Calculated properties

Zn6AuNi5 [No. 47]; PET-OMat-S (machine-learned potential); bulk modulus: 142 GPa
cristobalite-type BAsO4 [No. 82]; MACE-MPA-0 (machine-learned potential); bulk modulus: 47 GPa [experiment: bulk modulus = 49 GPa (powder, high-pressure X-ray diffraction)]
L12 Zn3Nb; WC; bulk modulus: 139 GPa
Ga3PBi2 [No. 44]; PET-MAD-S 1.6 (machine-learned potential); bulk modulus: 49 GPa